Calculated properties

| crystal | symmetry | case | functional | remark | result | expt. |
|---|---|---|---|---|---|---|
| ordered Ge₀.₇₅Si₀.₂₅O₂ | C2/m, No. 12 | - | DFT-HSE06 | - | calculated largest gap near E_F 4.443 eV; calculated electronic gap between occupied and empty levels 4.443 eV | - |
| PtPd₃Ni₂Si₃ | Amm2, No. 38 | - | RPBE | - | DOS within ~0.4 eV of E_F 0.225 states/eV per atom | - |
| Ti₂MoAl (110) | Fm-3m, No. 225 | film 6.7 angstroms in thickness | DFT-PBE | doubtful: it includes the strain energy of another functional's geometry | surface energy σ 2.1 J/m2 | - |
| ilmenite-type magnesium metastannate | - | - | DFT-PBE | - | average high-frequency dielectric constant 3.893; directionally averaged long-wavelength refractive index 1.973; Δn (n_e − n_o) -0.097 | - |
| VWSi₄ (110) | C2/m, No. 12 | film 5.9 angstroms in thickness | DFT-PBEsol | - | surface energy σ 2.5 J/m2 | - |
| ZrSnS2Se2 | Pm | sheet, 3 layers | PBE+D3(BJ) | doubtful | vacuum work function 6.0 eV | - |
| Li2AgAl | F-43m | neutral Li vacancy (next to 4 Ag and 4 Li), 32-atom cell | DFT (LDA) | - | DOS within ~0.4 eV of E_F 0.340 states/eV per atom | - |
| InAlTe₃ | R-3, No. 148 | Sn on the Al site, substitution level 1/6 | rev-vdW-DF2 | doubtful: it includes the strain energy of another functional's geometry | energy of substitution 1.0 eV | - |
| Fe3C | - | (100) film, about 8 Å thick | DFT-PBE | - | DOS within ~0.2 eV of E_F 0.909 states/eV per atom; spin polarization near the Fermi level -37.49 %; maximum local spin moment 2.569 Bohr magnetons | - |
| t-hafnium dioxide | - | - | GW (G0W0 from PBE) | - | calculated electronic band gap 6.1 eV | HfO2 (phase not stated): band gap = 5.68 eV |
| In2Ga6Te2SbSe5 | P3m1 | middle pair | DFT (LDA) | doubtful: it includes the strain energy of another functional's geometry | pair binding energy (negative = bound) 0.466 eV | - |
| otavite (CdCO3) | R-3c | neutral O vacancy, 30-atom cell | mBJ | - | calculated largest gap near E_F 4.561 eV; calculated electronic gap between occupied and empty levels 4.561 eV | - |
| Cs₂Ca₂Br₅Cl | I4/mmm, No. 139 | - | DFT-PBE | - | cell volume per atom 37 Å³ per atom | - |
| CoC₂N₂S₂ | C2/m, No. 12 | - | r2SCAN+rVV10 | - | maximum local spin moment 0.906 Bohr magnetons | ordered moment = 3.018 μB (for Co, 1.5 K, powder neutron diffraction) |
| ordered InTe₀.₅S₀.₅ (110) | Pmn2₁, No. 31 | film 7.8 angstroms in thickness | TPSS | - | E_vac − E_VBM 5.4 eV | - |
| rock-salt lutetium monoselenide (110) | - | film 9.8 angstroms in thickness | PET-OMat-S (machine-learned potential) | - | surface energy σ 0.6 J/m2 | - |
| ordered Ga₀.₅Al₀.₅ | Aem2, No. 39 | - | PET-OMat-S (machine-learned potential) | - | cell volume per atom 20 Å³ per atom | - |
| Pb₃Si₂C | I-4m2, No. 119 | neutral antisite Pb on the Si sublattice, 30 atoms per supercell | DFT-PBE | - | DOS within ~0.4 eV of E_F 0.241 states/eV per atom | - |
| NaSn2As2 | R-3m | (11-20) surface, 6.1 Å film | MACE-MPA-0 (machine-learned potential) | - | surface energy σ 0.5 J/m2 | - |
| GaAl3O6 | R-3 | - | DFT-r2SCAN | - | a 4.871 Å; c lattice constant 13.51 Å; mass density 4.425 g/cm3; average nearest-neighbor distance ⟨d_NN⟩ 1.858 Å; shortest nearest-neighbor distance 1.834 Å | - |
| cementite-type Pd₃P | - | As on the P site, substitution level 1/8 | DFT-r2SCAN | - | a 6.103 Å; length of lattice vector b 7.444 Å; c lattice constant 5.207 Å; average of the 8 shortest interatomic distances from the doping site 2.496 Å; lattice volume change on a per-atom basis 0.920 % | - |
| ZrPtSi₂ (010) | Pmc2₁, No. 26 | film 6.9 angstroms in thickness | DFT-PBEsol | - | average nearest-neighbor distance ⟨d_NN⟩ 2.506 Å; extent of the slab's atomic coordinates along the surface normal 5.886 Å; shortest nearest-neighbor distance 2.467 Å | - |
| ordered Sn₀.₂₅Ge₀.₁₂₅Si₀.₆₂₅ | P1, No. 1 | - | DFT-PBEsol | - | formation energy referenced to the Cm phases of Sn₃Si₅ and Ge₃Si₅ 20.83 meV per atom | - |
| MgW | Cmmm, No. 65 | at a (001) biaxial strain of -1.5% | DFT-PBEsol | - | a 3.294 Å; length of lattice vector b 4.169 Å; c lattice constant 4.729 Å | - |